Relaxed structures from a DFT study of Pt on Sn's site in SnO2 (P42/mnm)

They can include metastable forms and reference structures, such as a clean host or a free molecule. Learned potentials proposed many of the starting structures, and made any amorphous part.

A periodic cell (O48PtSn23, charge +2), relaxed in DD-RSH-CAM:
72
Lattice="9.5187 0 0 0 9.5187 0 0 0 9.6027" pbc="T T T"
O 8.632 0.896 1.547
O 0.897 8.632 1.547
O 3.815 0.923 1.577
Sn 7.142 2.387 1.584
O 0.923 3.815 1.578
O 5.675 3.854 1.581
O 3.855 5.674 1.581
O 8.606 5.714 1.577
Sn 2.387 7.142 1.584
O 5.713 8.605 1.578
Sn 2.448 2.449 1.676
Sn 7.08 7.081 1.676
Sn 0.005 0.005 3.192
Sn 4.764 0.005 3.197
O 1.472 1.472 3.177
O 6.235 1.456 3.177
O 3.321 3.321 3.236
O 8.073 3.294 3.177
Sn 0.005 4.764 3.197
Sn 4.765 4.764 3.209
O 1.456 6.235 3.177
O 6.208 6.208 3.236
O 3.294 8.073 3.177
O 8.056 8.056 3.177
O 3.843 0.926 4.793
O 8.607 0.922 4.793
Sn 2.366 2.366 4.793
Sn 7.143 2.386 4.793
O 0.926 3.843 4.793
O 5.69 3.839 4.793
O 3.839 5.689 4.792
O 8.603 5.685 4.793
Sn 2.386 7.143 4.793
Sn 7.163 7.162 4.793
O 0.922 8.607 4.793
O 5.686 8.602 4.793
O 3.321 3.321 6.35
O 6.208 6.207 6.35
Sn 0.005 0.005 6.394
Sn 4.765 0.005 6.389
O 1.473 1.472 6.408
O 6.235 1.456 6.409
O 8.073 3.294 6.409
Sn 0.005 4.764 6.389
Sn 4.764 4.764 6.377
O 1.456 6.234 6.408
O 3.294 8.073 6.408
O 8.057 8.056 6.408
Sn 2.449 2.448 7.91
Sn 7.081 7.08 7.91
O 3.815 0.923 8.008
O 8.632 0.897 8.037
Sn 7.142 2.386 8.002
O 0.923 3.814 8.008
O 5.675 3.854 8.005
O 3.855 5.674 8.005
O 8.606 5.713 8.008
Sn 2.387 7.142 8.001
O 0.897 8.632 8.039
O 5.715 8.605 8.008
Pt 0.004 0.005 9.594
Sn 4.765 0.005 9.594
O 1.357 1.357 9.594
O 6.226 1.459 9.594
O 3.252 3.252 9.594
O 8.07 3.303 9.594
Sn 0.005 4.764 9.594
Sn 4.765 4.764 9.594
O 1.459 6.226 9.594
O 6.277 6.277 9.594
O 3.303 8.069 9.594
O 8.172 8.172 9.594

A periodic cell (O48PtSn23, charge +1, net moment 1 μB), relaxed in DD-RSH-CAM with forces of up to 0.24 eV/Å left:
72
Lattice="9.5187 0 0 0 9.5187 0 0 0 9.6027" pbc="T T T"
O 8.635 0.892 1.547
O 0.893 8.635 1.543
O 3.826 0.914 1.592
Sn 2.38 2.379 1.624
Sn 7.143 2.384 1.585
O 0.916 3.826 1.592
O 5.679 3.849 1.588
O 3.849 5.678 1.587
O 8.613 5.7 1.592
Sn 2.385 7.142 1.585
Sn 7.149 7.148 1.623
O 5.702 8.612 1.592
Sn 0.006 0.003 3.199
Sn 4.764 0.004 3.2
O 1.462 1.462 3.201
O 6.241 1.455 3.185
O 3.306 3.304 3.199
O 8.073 3.286 3.184
Sn 0.005 4.763 3.2
Sn 4.764 4.764 3.202
O 1.455 6.24 3.184
O 6.223 6.223 3.198
O 3.288 8.072 3.184
O 8.066 8.065 3.202
O 3.851 0.93 4.798
O 8.605 0.922 4.799
Sn 2.389 2.388 4.798
Sn 7.146 2.382 4.798
O 5.688 3.841 4.799
O 0.932 3.85 4.799
O 3.841 5.686 4.798
O 8.597 5.676 4.798
Sn 2.383 7.144 4.798
Sn 7.139 7.138 4.798
O 0.924 8.604 4.799
O 5.678 8.597 4.799
Sn 0.005 0.004 6.399
Sn 4.764 0.004 6.398
O 1.463 1.462 6.395
O 6.24 1.455 6.412
O 3.306 3.304 6.399
O 8.073 3.286 6.413
Sn 0.005 4.763 6.398
Sn 4.765 4.764 6.395
O 1.455 6.24 6.412
O 6.224 6.223 6.399
O 3.288 8.071 6.412
O 8.066 8.064 6.395
O 3.826 0.914 8.005
O 8.634 0.893 8.049
Sn 2.38 2.379 7.974
Sn 7.143 2.384 8.013
O 0.916 3.826 8.005
O 5.679 3.849 8.009
O 3.849 5.677 8.009
O 8.613 5.7 8.005
Sn 2.385 7.142 8.012
Sn 7.149 7.149 7.975
O 5.702 8.612 8.005
O 0.894 8.634 8.053
Pt 0 0.007 9.598
Sn 4.765 0.004 9.6
O 1.362 1.361 9.601
O 6.217 1.468 9.6
O 3.258 3.256 9.6
O 8.061 3.309 9.6
Sn 0.005 4.763 9.599
Sn 4.764 4.763 9.6
O 1.468 6.218 9.6
O 6.271 6.27 9.6
O 3.31 8.059 9.6
O 8.166 8.164 9.601

A periodic cell (O48PtSn23), relaxed in DD-RSH-CAM with forces of up to 0.10 eV/Å left:
72
Lattice="9.5187 0 0 0 9.5187 0 0 0 9.6027" pbc="T T T"
O 3.837 0.916 1.598
O 8.623 0.895 1.561
Sn 2.363 2.363 1.597
Sn 7.151 2.369 1.589
O 0.918 3.838 1.598
O 5.683 3.838 1.593
O 3.838 5.681 1.593
O 8.602 5.682 1.598
Sn 2.37 7.15 1.589
Sn 7.157 7.156 1.597
O 0.898 8.624 1.56
O 5.684 8.603 1.598
Sn 0.002 0 3.189
Sn 4.76 0 3.196
O 1.46 1.461 3.206
O 6.236 1.451 3.193
O 3.299 3.297 3.194
O 8.07 3.283 3.193
Sn 0.001 4.759 3.196
Sn 4.76 4.76 3.192
O 1.45 6.236 3.193
O 6.221 6.221 3.194
O 3.284 8.069 3.193
O 8.06 8.058 3.205
O 3.852 0.926 4.8
O 8.603 0.915 4.8
Sn 2.386 2.385 4.8
Sn 7.143 2.376 4.8
O 5.681 3.839 4.8
O 0.928 3.852 4.8
O 3.839 5.68 4.8
O 8.593 5.667 4.8
Sn 2.377 7.143 4.8
Sn 7.135 7.134 4.8
O 0.917 8.603 4.8
O 5.669 8.593 4.8
Sn 0.001 0 6.41
Sn 4.76 0 6.404
O 1.46 1.46 6.394
O 6.236 1.45 6.406
O 3.299 3.297 6.405
O 8.07 3.282 6.406
Sn 0.001 4.759 6.404
Sn 4.76 4.759 6.407
O 1.45 6.236 6.406
O 6.221 6.221 6.405
O 3.285 8.068 6.406
O 8.06 8.058 6.394
O 3.837 0.916 8.002
O 8.622 0.895 8.038
Sn 2.364 2.363 8.002
Sn 7.15 2.369 8.011
O 0.918 3.837 8.002
O 5.683 3.838 8.007
O 3.838 5.681 8.006
O 8.602 5.681 8.002
Sn 2.37 7.149 8.01
Sn 7.157 7.156 8.002
O 0.898 8.624 8.04
O 5.684 8.602 8.002
Pt 0.001 0.002 9.601
Sn 4.76 0 9.601
O 1.425 1.426 9.601
O 6.216 1.463 9.601
O 3.282 3.28 9.601
O 8.058 3.302 9.601
Sn 0.001 4.759 9.601
Sn 4.76 4.76 9.601
O 1.462 6.216 9.601
O 6.239 6.239 9.601
O 3.304 8.056 9.601
O 8.097 8.093 9.601

A periodic cell (O48PtSn23, charge +2), relaxed in HSE06 with forces of up to 0.11 eV/Å left:
72
Lattice="9.5187 0 0 0 9.5187 0 0 0 9.6027" pbc="T T T"
O 8.653 0.876 1.48
O 0.891 8.637 1.519
O 3.821 0.918 1.583
Sn 2.395 2.397 1.619
Sn 7.105 2.424 1.579
O 0.92 3.826 1.584
O 5.668 3.861 1.586
O 3.846 5.682 1.58
O 8.61 5.708 1.583
Sn 2.398 7.131 1.582
Sn 7.132 7.133 1.619
O 5.703 8.608 1.584
Sn 4.763 0.003 3.192
O 6.255 1.441 3.165
O 1.447 1.457 3.181
O 3.305 3.309 3.2
O 8.088 3.274 3.165
Sn 0.007 4.766 3.192
Sn 4.754 4.774 3.2
O 6.219 6.224 3.2
O 1.445 6.252 3.18
O 3.276 8.083 3.18
O 8.072 8.082 3.181
Sn 0.028 9.5 3.214
O 3.848 0.933 4.791
O 8.601 0.927 4.775
Sn 2.385 2.385 4.793
Sn 7.143 2.386 4.786
O 0.933 3.848 4.794
O 5.691 3.838 4.785
O 3.839 5.69 4.801
O 8.596 5.68 4.791
Sn 2.386 7.142 4.799
Sn 7.144 7.144 4.793
O 0.928 8.601 4.81
O 5.681 8.595 4.794
Sn 4.766 0.007 6.394
Sn 9.501 0.028 6.372
O 1.457 1.447 6.404
O 6.253 1.445 6.406
O 3.31 3.305 6.385
O 8.084 3.276 6.406
Sn 0.003 4.763 6.394
Sn 4.775 4.754 6.386
O 6.224 6.219 6.385
O 1.441 6.255 6.42
O 3.274 8.087 6.42
O 8.082 8.072 6.404
O 3.826 0.92 8.001
Sn 2.397 2.395 7.966
Sn 7.131 2.397 8.004
O 0.919 3.821 8.002
O 5.683 3.846 8.006
O 3.861 5.668 7.999
O 8.608 5.702 8.001
Sn 2.423 7.106 8.007
Sn 7.134 7.132 7.966
O 5.708 8.61 8.002
O 8.638 0.891 8.068
O 0.876 8.653 8.104
Pt 0.006 0.004 9.595
Sn 4.765 0.005 9.594
O 1.373 1.372 9.594
O 6.228 1.462 9.598
O 3.268 3.268 9.594
O 8.067 3.301 9.598
Sn 0.005 4.764 9.594
Sn 4.764 4.765 9.594
O 1.462 6.227 9.59
O 6.261 6.26 9.594
O 3.302 8.067 9.59
O 8.157 8.156 9.594

A periodic cell (O48PtSn23, charge +2, net moment 2 μB), relaxed in DD-RSH-CAM with forces of up to 0.45 eV/Å left:
72
Lattice="9.5187 0 0 0 9.5187 0 0 0 9.6027" pbc="T T T"
O 1.321 1.349 0
Sn 4.823 4.754 0.011
O 8.078 8.101 0
O 8.611 0.865 1.528
O 0.857 8.605 1.534
O 3.797 0.922 1.574
Sn 7.136 2.38 1.581
O 0.937 3.816 1.575
O 5.676 3.839 1.601
O 3.842 5.673 1.571
O 8.619 5.688 1.593
Sn 2.376 7.135 1.58
Sn 7.154 7.155 1.61
O 5.668 8.606 1.591
Sn 2.465 2.467 1.679
Sn 0.018 0.003 3.181
O 1.474 1.479 3.177
O 6.223 1.454 3.173
O 3.335 3.34 3.246
O 8.081 3.277 3.167
Sn 0.001 4.757 3.193
Sn 4.779 4.813 3.196
O 1.456 6.235 3.189
O 6.237 6.243 3.195
O 3.264 8.079 3.178
O 8.07 8.078 3.197
Sn 4.756 9.516 3.195
O 8.591 0.957 4.74
O 3.833 0.918 4.796
Sn 2.376 2.375 4.794
Sn 7.126 2.397 4.773
O 0.93 3.842 4.8
O 5.716 3.873 4.775
O 3.865 5.721 4.809
O 8.604 5.679 4.796
Sn 2.373 7.152 4.8
Sn 7.16 7.157 4.795
O 0.92 8.634 4.808
O 5.673 8.595 4.801
Sn 9.455 0.09 6.322
O 3.341 3.326 6.343
Sn 4.756 0.006 6.394
O 1.466 1.459 6.425
O 6.233 1.455 6.391
O 8.081 3.266 6.399
Sn 4.824 4.768 6.371
Sn 9.512 4.757 6.393
O 1.456 6.241 6.429
O 6.251 6.24 6.398
O 3.263 8.078 6.434
O 8.102 8.076 6.415
Sn 2.466 2.471 7.916
O 3.795 0.927 8.011
O 8.605 0.87 8.022
Sn 7.138 2.375 7.997
O 0.935 3.815 8.01
O 5.689 3.83 7.998
O 3.899 5.616 8.002
O 8.618 5.692 7.996
Sn 2.494 7.027 8.003
Sn 7.143 7.155 7.993
O 5.671 8.606 7.992
O 0.857 8.618 8.109
Sn 4.769 0.005 9.594
O 6.212 1.47 9.592
O 3.272 3.259 9.597
O 8.076 3.282 9.59
Sn 9.511 4.766 9.598
O 1.472 6.216 9.572
O 6.257 6.245 9.599
O 3.274 8.075 9.574
Pt 9.454 9.491 9.6
